First-principles data

compound, symmetry, system, theory, remark, result, measured
Al7P3As4, "R3m, no. 160", "Si at the Al position (Si_Al) (site 2 of 7), 1 in 21", r2SCAN+D3(BJ), -, theoretical widest gap near the Fermi level 1.446 eV; theoretical gap between filled and empty levels 0.000 eV, -
SrH2O2, "Pnma, no. 62", "Pb at the Sr position (Pb_Sr), 1 in 8", DFT-LDA, -, theoretical widest gap near the Fermi level 3.599 eV; theoretical gap between filled and empty levels 3.599 eV, -
zircon-type gadolinium vanadate, -, "Lu at the Gd position (Lu_Gd), 1 in 6", HSE06 hybrid DFT, -, theoretical widest gap near the Fermi level 4.554 eV; theoretical gap between filled and empty levels 4.554 eV; net spin moment of the cell 35 μB; largest spin moment on one atom 6.947 μB, -
In2Ga2Al3N7, "R3m, no. 160", -, HSE06 hybrid DFT, -, theoretical widest gap near the Fermi level 2.002 eV; theoretical gap between filled and empty levels 2.002 eV, -
Sc2PbHfO6, "R3, no. 146", "neutral Hf-on-Pb antisite defect (Hf_Pb), 40-atom cell", M05, -, theoretical widest gap near the Fermi level 3.894 eV; theoretical gap between filled and empty levels 1.364 eV, -
Pt2CuS4, P2/m, "Ag substituting for Cu, 25% Ag", HSE06 hybrid DFT, -, theoretical widest gap near the Fermi level 0.970 eV; theoretical gap between filled and empty levels 0.970 eV, -
MgZn2O3, "I4/mmm, no. 139", "Hg at the Zn position (Hg_Zn), 1 in 10", M08-SO, -, theoretical widest gap near the Fermi level 5.582 eV; theoretical gap between filled and empty levels 5.582 eV, "MgZn2O3 (alloy, P63mc): band gap = 3.99 eV (film, optical transmission)"
Ca2CoCuN2, "Pmmm, no. 47", -, HISS, -, theoretical widest gap near the Fermi level 1.732 eV; theoretical gap between filled and empty levels 1.732 eV; largest spin moment on one atom 1.721 μB, -
CsBe2I5, C2, -, r2SCAN meta-GGA, -, theoretical widest gap near the Fermi level 4.414 eV; theoretical gap between filled and empty levels 4.414 eV, -
LiScHf2O6, "R3, no. 146", -, HSE06 hybrid DFT, -, theoretical widest gap near the Fermi level 6.411 eV; theoretical gap between filled and empty levels 6.411 eV, -
Zr3S4Se2, P-3m1, "neutral Zr vacancy (next to 6 S), 36-atom cell", DD-r2SCANH, "doubtful: the moment doesn't fit the electron count, so bands are partly filled on this k-mesh", theoretical widest gap near the Fermi level 0.504 eV; theoretical gap between filled and empty levels 0.000 eV; net spin moment of the cell 0.999 μB; largest spin moment on one atom 0.100 μB, -
As2Se3, C2/m, "Co substituting for As (3-fold site), 1 in 12", GW (G0W0@r2SCAN), -, theoretical widest gap near the Fermi level 0.953 eV; theoretical gap between filled and empty levels 0.953 eV, undoped As2Se3 (amorphous): optical gap = 1.8 eV (bulk glass)
Cd2HgS3, "P6_3mc, no. 186", -, r2SCAN meta-GGA, -, theoretical widest gap near the Fermi level 0.831 eV; theoretical gap between filled and empty levels 0.831 eV, -
Li2MnTeO6, "R3, no. 146", "P at the O position (P_O) (site 2 of 2), 8.33% P", HSE12, doubtful, theoretical widest gap near the Fermi level 0.827 eV, -
Mn2NiO8, -, "Fe at the Mn position (Fe_Mn) in a sheet, 1 in 6", GAM, doubtful, theoretical widest gap near the Fermi level 0.523 eV, -
NaIn2BiI6, "R3, no. 146", "neutral missing I atom (v_I) (site 1 of 2), 30-atom cell", HSE06 hybrid DFT, -, theoretical widest gap near the Fermi level 1.457 eV; theoretical gap between filled and empty levels 1.457 eV; net spin moment of the cell 1 μB; largest spin moment on one atom 0.489 μB, -
Sr4SSe3, P2/c, -, DD-PBE0, -, theoretical widest gap near the Fermi level 3.601 eV; theoretical gap between filled and empty levels 3.601 eV, -
strontium stannate (SrSnO3), "Imma, no. 74", "S at the O position (S_O) (3-fold site), 4.17% S", HISS, -, theoretical widest gap near the Fermi level 4.031 eV; theoretical gap between filled and empty levels 4.031 eV, undoped SrSnO3 (Pnma): band gap = 3.93 eV
rhombohedral KNbO3, R3m, "Co substituting for Nb, 1 in 7", r2SCAN+rVV10, -, theoretical widest gap near the Fermi level 1.189 eV; theoretical gap between filled and empty levels 0.000 eV, -
Zn3S2Se, "Pm, no. 6", "Li at the Zn position (Li_Zn) (site 6 of 6), 1 in 12", HSE06 hybrid DFT, -, theoretical widest gap near the Fermi level 2.910 eV; theoretical gap between filled and empty levels 0.000 eV, -
CdHg2STe2, "C2, no. 5", "neutral Cd-on-S antisite defect (Cd_S), 24-atom cell", DSH, -, theoretical widest gap near the Fermi level 1.086 eV; theoretical gap between filled and empty levels 1.086 eV, -
MgCuVO4, Cmcm, "P substituting for O (4-fold site), 1 in 16", r2SCAN+rVV10, doubtful, theoretical widest gap near the Fermi level 0.603 eV, -
Ba4Ti3O10, "Fmm2, no. 42", "vanadium at the Ti position (site 1 of 2), 1 in 6", HSE06 hybrid DFT, -, theoretical widest gap near the Fermi level 2.429 eV; theoretical gap between filled and empty levels 2.429 eV; net spin moment of the cell 1 μB; largest spin moment on one atom 0.833 μB, -
Cs2TeCl4Br2, "I4/mmm, no. 139", "neutral missing Br atom (v_Br), 36-atom cell", HSE06 hybrid DFT, -, theoretical widest gap near the Fermi level 1.587 eV; theoretical gap between filled and empty levels 1.587 eV; net spin moment of the cell 1 μB; largest spin moment on one atom 0.343 μB, -